[r²SCAN+SOC] PdRh2 (P-3m1), neutral vacancy on the Rh sublattice (V_Rh), 27-atom simulation cell: density of states within about 0.4 eV of the Fermi energy = 1.507 states/eV per atom
[DFT-r2SCAN] CdMgCs2SbAs (I212121): mean nearest-neighbour (NN) distance of antimony for a coordination number of 4 = 2.956 Å
[DFT-PBEsol] MnAuO3 (P21/m), (100) surface, 4.4 Å film (remark: not the ground state): electron affinity (EA) = 5.49 eV
[r²SCAN+rVV10] Mn3WO6 (R-3), neutral Mn interstitial, 40-atom cell (remark: not the ground state): total spin magnetic moment of the cell = 63 μ_B, largest local magnetic moment (spin contribution) = 4.327 μ_B
[DFT-PBEsol] (010) PtSi2 surface (Pnnm), film thickness 12.0 Å: specific surface energy = 1.55 J m-2
[DFT-r2SCAN] SrRhCoSi2 (I-4m2), neutral Co vacancy, 25-atom cell: average outward relaxation of the first-neighbor shell around the defect = -0.085 Å, maximum change in position of a host atom = 0.180 Å
[DFT-r2SCAN] Zn2HgSe3 (Cc), Cd-for-Hg substitution (Cd_Hg), 1-in-6 replacement: energy of substitution = -1.03 eV
[SCAN] TiNbGe (P-62m), neutral Nb vacancy, 27-atom cell: density of states within about 0.4 eV of the Fermi energy = 0.583 states/eV per atom
[MS1] (100) Al8In surface (I4/mmm), film thickness 17.6 Å (remark: doubtful: it includes the strain energy of another functional's geometry): specific surface energy = 0.96 J m-2
[DFT-HSE06] Rh2ZrHf3 (P4mm): density of states within about 0.4 eV of the Fermi energy = 0.538 states/eV per atom
[DFT-HSE06] SnSi3O8 (P-4m2): calculated bandgap energy = 5.58 eV
[DFT-PBEsol] Ga2NAs (R3m): density of states within about 0.2 eV of the Fermi energy = 0.131 states/eV per atom
[DFT-HSE06] Lu8CNO6 (Fm-3m): longitudinal sound velocity v_l (polycrystalline) = 5.159 km s⁻¹, S-wave velocity of the polycrystalline material = 3.116 km s⁻¹, Θ_D (elastic) = 434.4 K
[r²SCAN0] RuCs2F2I4 (I4/mmm): magnetic moment per atom = 0.22 μ_B/atom
[DFT-PBEsol] Co2AlGe (P4/mmm), neutral Ge vacancy, 32-atom cell: density of states within about 0.4 eV of the Fermi energy = 0.523 states/eV per atom
[DFT-HSE06] NiCuMg2Ge2, film, in (010) orientation,, approximately 12 Å in thickness, {001}-oriented in the parent tetragonal frame, zinc in place of the outermost magnesium: electron work function = 4.41 eV
[MGGAC] Sr2Ni3 (Immm), (100) surface, 8.4 Å film: density of states within about 0.2 eV of the Fermi energy = 1.055 states/eV per atom
[DFT-PBEsol] Ni2TeSe3, neutral vacancy on the Ni sublattice (V_Ni) (next to 4 Se and 2 Te) in a sheet, 36-atom simulation cell, with respect to the elemental phases: defect formation energy = 1.21 eV
[r²SCAN+rVV10] AlGa3NP3 (Pmm2): calculated maximum gap around the Fermi energy = 1.098 eV, calculated HOMO-LUMO gap = 1.098 eV
[HSEsol] ScAlN2 (P4/nmm), (110) surface, 10.8 Å film: electron affinity (EA) = 2.50 eV
[B3PW91] strontium hafnium oxide (R-3c), Nb-for-Hf substitution (Nb_Hf), 1-in-6 replacement: calculated maximum gap around the Fermi energy = 3.348 eV, calculated HOMO-LUMO gap = 1.319 eV, total spin magnetic moment of the cell = 1 μ_B, largest local magnetic moment (spin contribution) = 0.700 μ_B [lab value: undoped SrHfO3 (cubic perovskite, Pm-3m): band gap = 6.1 eV]
[vdW-DF-cx] NbHfLaN3 (P21/m): density of states within about 0.4 eV of the Fermi energy = 0.332 states/eV per atom
[PBEsol+DMFT] FeMgRb2H6 (P-3m1): calculated bandgap energy = 1.48 eV
[BEEF-vdW] Cu2Au3 (I4/mmm) (remark: doubtful: it includes the strain energy of another functional's geometry): ΔE_f = -0.01 eV atom⁻¹
[PET-OMat-S (machine-learned potential)] ScZr4Cu (P4/mmm), (110) surface, 8.9 Å film: specific surface energy = 1.34 J m-2
[r²SCAN+rVV10] InCoRhSc (F-43m), neutral vacancy on the Co sublattice (V_Co), 32-atom simulation cell: density of states within about 0.4 eV of the Fermi energy = 0.438 states/eV per atom
[DFT-PBEsol] TiIr (P4/mmm): V/N = 14.6 Å³ per atom [lab value: volume = 15.21 Å³/atom (diffraction)]
[DFT-r2SCAN] cubic tin(IV) oxide (Pa-3), Ir-for-Sn substitution (Ir_Sn), 1-in-8 replacement: energy of substitution = 3.66 eV
[DFT-PBEsol] InAg2Mg8 (Imm2) (remark: without LO-TO splitting): highest optical phonon frequency at Γ = 284 cm^-1
[DFT-PBEsol] AlGa5P2As4 (Pmm2), Si-for-Ga substitution (Si_Ga) (site 4 of 5), 1-in-10 replacement: energy of substitution = 1.27 eV
[DFT-PBEsol] rubidium indium molybdate (P-3m1): calculated maximum gap around the Fermi energy = 4.143 eV, calculated HOMO-LUMO gap = 4.143 eV
[OFR2] Pt2ZrHf (P4mm): V/N = 18.7 Å³ per atom